DFT results

[PET-OMat-S (machine-learned potential)] tetragonal CoAgCu₂ in P4/mmm (remark: without LO-TO splitting): highest phonon wavenumber at q = 0 (without LO–TO splitting) = 239 1/cm
[PET-OMat-S (machine-learned potential)] monoclinic Bi₃SbS₂Te₄ in Cm (remark: doubtful: it relaxed to a cell whose proportions differ from the given one's by over 8%; without LO-TO splitting): highest phonon wavenumber at q = 0 (without LO–TO splitting) = 241 1/cm
[PET-OMat-S (machine-learned potential)] hexagonal RuNiAl₆ in P6̄m2 (remark: without LO-TO splitting): highest phonon wavenumber at q = 0 (without LO–TO splitting) = 397 1/cm
[PBE] HfWO4 in P21 (remark: without LO-TO splitting): highest phonon wavenumber at q = 0 (without LO–TO splitting) = 738 1/cm
[PET-MAD-S 1.6 (machine-learned potential)] tetragonal TiTaNbC₃ in I4mm (remark: without LO-TO splitting): highest phonon wavenumber at q = 0 (without LO–TO splitting) = 655 1/cm
[PET-MAD-S 1.6 (machine-learned potential)] trigonal CuInSe₂ in P3m1 (remark: without LO-TO splitting): highest phonon wavenumber at q = 0 (without LO–TO splitting) = 235 1/cm [observed: CuInSe2 (I-42d): highest zone-centre phonon 212 cm⁻¹ (unpolarised far-infrared reflectivity)]
[MEAM (force field)] rhombohedral CoCu₃ in R3̄m (remark: without LO-TO splitting): highest phonon wavenumber at q = 0 (without LO–TO splitting) = 232 1/cm
[MACE-MPA-0 (machine-learned potential)] orthorhombic ZrTiNbN₃ in Imm2 (remark: without LO-TO splitting): highest phonon wavenumber at q = 0 (without LO–TO splitting) = 484 1/cm